DFT results

| formula | symmetry | system | theory | remark | result | observed |
|---|---|---|---|---|---|---|
| Ta$_{5}$VC$_{6}$ | C2/m, monoclinic | - | r2SCAN | - | density of states within about 0.4 eV of the Fermi energy 0.323 states/eV per atom | - |
| corundum-type In$_{2}$O$_{3}$(0001) | R$\bar{3}$c, rhombohedral | 9.7-Å-thick slab | revPBE | doubtful: it includes the strain energy of another functional's geometry | E$_{surf}$ 0.99 J m-2 | - |
| InAlAsSb | P3m1, trigonal | - | MACE-MPA-0 (machine-learned potential) | - | heat of formation -0.23 eV/atom | - |
| In | - | film with its surfaces parallel to the (001) planes, thickness ≈ 11 Å, Sn substituted for the outermost In | r2SCAN | doubtful: the k-mesh, or the interpolation on it, may be too coarse | density of states within about 0.2 eV of the Fermi energy 0.461 states/eV per atom | - |
| Mg$_{4}$GeSiO$_{8}$ | P3m1, trigonal | - | r2SCAN+D3(BJ) | - | calculated widest gap in the density of states around E$_{F}$ 4.787 eV; calculated highest occupied to lowest unoccupied eigenvalue gap 4.787 eV | - |
| CdZnSSe | Pmc2$_{1}$, orthorhombic | neutral sulfur antisite on the selenium site, vs. pure elements, 32 atoms/cell | LDA | doubtful: it includes the strain energy of another functional's geometry | formation energy E$_{f}$ -0.34 eV | - |
| RbCuBr$_{3}$(010) | Pbcn, orthorhombic | 6.1-Å-thick slab | LDA | not the ground state | calculated bandgap energy 0.00 eV | - |
| HfZrTi$_{2}$N$_{4}$O$_{2}$ | P1, triclinic | - | PBEsol | doubtful | direction-averaged hole mass m$_{h}$ (harmonic mean) 1.616 m0 | - |
| Nb4S5Te3 | Cm | - | PBE+D3(BJ) | - | density ρ 5.963 g cm⁻³; ⟨d$_{NN}$⟩ 2.539 Å; a-axis length 25.95 Å; length of lattice vector b 3.358 Å; length of lattice vector c 5.890 Å; cell angle beta (conventional cell) 96.90 deg | - |
| Cs$_{2}$TiCl$_{4}$Br$_{2}$(110) | Imm2, orthorhombic | 6.0-Å-thick slab | PBEsol | - | valence band maximum below the vacuum level 6.29 eV | - |
| Ga$_{3}$Al$_{3}$As$_{3}$Bi$_{2}$Sb(010) | Cm, monoclinic | 6.4-Å-thick slab | PET-OMat-S (machine-learned potential) | - | E$_{surf}$ 0.43 J m-2 | - |
| Ti$_{2}$VN$_{3}$(001) | I4/mmm, tetragonal | 12.5-Å-thick slab | PBEsol | - | E$_{surf}$ 1.18 J m-2 | - |
| HfWTi$_{2}$O$_{8}$ | Pm, monoclinic | tantalum-for-titanium substitution (site 1 of 2), 1 out of 8 | LDA | - | density of states within about 0.4 eV of the Fermi energy 0.144 states/eV per atom | - |
| CSiO$_{4}$ | I4$_{1}$md, tetragonal | phosphorus-for-oxygen substitution (1-fold site), 1 out of 16 | PBEsol | - | ΔE$_{sub}$ 6.59 eV | - |
| Ti$_{2}$SiGe$_{3}$(100) | C2, monoclinic | 8.6-Å-thick slab | PBE | doubtful: it includes the strain energy of another functional's geometry | E$_{surf}$ 1.39 J m-2 | - |
| α-SnSe | - | 2D sheet, 2-layer | HSE06 | - | calculated bandgap energy 1.32 eV | SnSe (alpha phase monolayer, staggered black-phosphorus type, Pnma): band gap = 2.12 eV (monolayer, film, 4.2 K, scanning tunneling spectroscopy) |
| Ti$_{4}$NbRu$_{5}$ | P4/m, tetragonal | - | MACE-MPA-0 (machine-learned potential) | - | Voigt–Reuss–Hill shear modulus 81.56 GPa; modulus of elasticity (Hill average) 218.1 GPa; elastic constant C$_{11}$ 333.9 GPa; elastic constant C$_{12}$ 176.7 GPa; elastic constant C$_{13}$ 158.3 GPa; elastic constant C$_{33}$ 352.4 GPa | - |
| ZrTa2C3 | P2/m | neutral Ta vacancy (site 3 of 3), 24-atom cell | r2SCAN | - | mean outward relaxation of the nearest neighbours around the defect 0.059 Å; maximum atomic displacement in the host lattice 0.108 Å | - |
| rock-salt TiC | Fm-3m | Ta substituting for Ti, 1 in 16 | PBE | - | ΔE$_{sub}$ -0.05 eV | - |
| HfGeO4 | I41/a | (001) surface, 5.3 Å film | r2SCAN | - | valence band maximum below the vacuum level 7.77 eV | - |
| AlInB4N3P3 | Cm | - | PET-OMat-S (machine-learned potential) | - | V/N 11.3 Å^3/atom | - |
| WMoTe$_{4}$ | P$\bar{6}$m2, hexagonal | niobium-for-tungsten substitution, 1 out of 4 | rev-vdW-DF2 | doubtful | net μ$_{spin}$ per cell 0.293 μ_B; largest single-site spin moment (m$_{max}$) 0.041 μ_B | - |
| L12 Ag$_{3}$In | - | - | PBE | - | a-axis length 4.236 Å; density ρ 9.576 g cm⁻³; ⟨d$_{NN}$⟩ 2.995 Å; minimum nearest-neighbour distance 2.995 Å | a = 4.144 Å (diffraction) |
| Ti$_{2}$CoNiSi$_{2}$(100) | Pmn2$_{1}$, orthorhombic | 3.7-Å-thick slab | PBE | - | WF 4.53 eV | - |